- RhYTe [F-43m], (210) facet: r²SCAN+rVV10 E_surf 1.32 J/m²
- BaGeAs2 [I-42d]: HSE06+D3 calculated bandgap energy 0.48 eV
- Sr6CoAl2Ta3O18 [Immm], (132) surface, no spin: r²SCAN+rVV10 E_surf 1.88 J/m²
- NbMg2LaN4 [P3_121]: r2SCAN D_calc 4.76 g/cc, signed distance to the hull of all other phases (positive above) 42 meV atom⁻¹, cohesive energy (E_coh) 5.39 eV per atom
- AgKSe [Cmcm]: r²SCAN+rVV10 net magnetic moment μ 0.00 μB per atom
- Bi2BaO4 [C2/m], gap: HSE06: r²SCAN+rVV10 with the gap of HSE06, with independent particles film thickness required to reach an optical density of 3 at 193 nm 88 nm, Re(ñ) of the film at 193 nm 2.22, k_film(193 nm) 1.18
- ordered Zr0.5Ti0.5O2 [I4_1/amd]: r²SCAN+U bulk modulus 204 GPa [lab value: Zr0.5Ti0.5O2 (columbite-type (alpha-PbO2), disordered cations, Pbcn): bulk modulus = 144 GPa (ceramic, 300 K, high-pressure x-ray diffraction)]
- TiZrSc2YN5 [R3m], spin-orbit: if heavy: linear response in r²SCAN electron-phonon coupling constant 0.49
- CdHgMg2Se4 [I-42m]: Boltzmann equation in r²SCAN+rVV10 off-diagonal share of the lattice thermal conductivity at 300 K from r2SCAN Boltzmann transport 5.80 %, lattice thermal conductivity anisotropy ratio κ_max/κ_min at 300 K (BTE, r2SCAN) 1.72, r2SCAN BTE phonon thermal conductivity κph in the direction of poorest heat conduction at 300 K 1.28 W m⁻¹ K⁻¹, mean relative phonon linewidth at 300 K (BTE, r2SCAN) 2.54 %, isotropic average of the lattice thermal conductivity tensor at 300 K (Boltzmann transport, r2SCAN meta-GGA) 1.90 W m⁻¹ K⁻¹
- PbRa [Cmcm]: r2SCAN bulk modulus 25 GPa
- SnGeSeS [P2_1/m], wavelength: 670, thickness: 2500, diameter: 30, bias: 5, gap: HSE06, bands: semilocal, shift: 0.36: HSE06, with r²SCAN's spin-orbit correction and a shift set by hand (remark: with an input set by hand) calculated photodiode band gap 1.63 eV
- AlZn [P6_3/mmc]: r2SCAN volume per atom 15.1 Å³/atom
- GaRb2CsOS2 [P2_1/c]: r2SCAN ΔEf -1.50 eV per atom
- Pt2SbTe2 [P6_3/mmc], spin-orbit: if heavy: the bands' velocities (r²SCAN, with PBEsol's spin-orbit correction) Drude plasma frequency from r2SCAN, SOC-corrected where applicable 3.02 eV
- Tc2ZnO8 [P-3]: vdW-DF3-opt2 volume per atom 15.7 Å³/atom
- ZnCd2HgSb4 [Pc]: derived from AMSET without the carriers' screening of phonons (r²SCAN's bands fitted to HSE06's, with spin-orbit coupling), and from the phonons' Boltzmann equation (r²SCAN) maximum p-type thermoelectric figure of merit at 600 K (κL scaled from 300 K) 1.74
- CdAg2GeS4 [Pna2_1]: r²SCAN's bands fitted to HSE06's (with spin-orbit coupling) energy gap Eg of the band structure used, at the HSE06+SOC level 2.00 eV
- Mg4Pd5Sn4 [P-43m], (111) surface: PBEsol E_surf 0.98 J/m²
- Ca6CBi2 [Fm-3m], temperature: 300: Boltzmann equation in PBEsol (remark: without scattering by electrons) mean κL at 300 K (BTE, PBEsol) 2.36 W m⁻¹ K⁻¹, PBEsol Boltzmann-transport lattice thermal conductivity κl along the lowest-κ direction at 300 K 2.36 W m⁻¹ K⁻¹, ratio of κph in the most conductive direction to that in the least conductive (300 K, Boltzmann equation, PBEsol) 1.00
- KAsP2O7 [P2_1/c]: r2SCAN D_calc 2.95 g/cc, signed distance to the hull of all other phases (positive above) 27 meV atom⁻¹, cohesive energy (E_coh) 4.87 eV per atom
- cristobalite-type BAsO4, temperature: 300: r2SCAN lattice contribution to the thermal conductivity at 300 K, maximized over direction (Boltzmann equation, r2SCAN functional) 43.72 W m⁻¹ K⁻¹, lattice contribution to the thermal conductivity at 300 K (directional average, single isotope per element, r2SCAN + BTE) 41.40 W m⁻¹ K⁻¹, four-phonon scattering fraction for heat-carrying modes at 300 K from the Boltzmann transport equation with r2SCAN 12.5 %, phonon mean free path at 50% cumulative lattice thermal conductivity at 300 K (BTE, r2SCAN) 78.1 nm, aa component of the lattice thermal conductivity tensor at 300 K (BTE with r2SCAN force constants) 43.72 W m⁻¹ K⁻¹, b-axis lattice thermal conductivity at 300 K from the Boltzmann transport equation with r2SCAN 43.72 W m⁻¹ K⁻¹
- Zr2CH2 [P-3m1]: PBEsol ρ(300 K) 7.3 uOhm cm
- NbTiBaNaO6 [R3m]: at 0 K, r²SCAN+rVV10 maximum rij^S 57.05 pm/V, clamped Pockels figure of merit n³r maximised over direction 668.6 pm/V, maximum clamped n³r/ε (ε along the applied field) 11.22 pm/V
- Al4CuTiScSi [Pmm2]: PBEsol ΔEf -0.45 eV per atom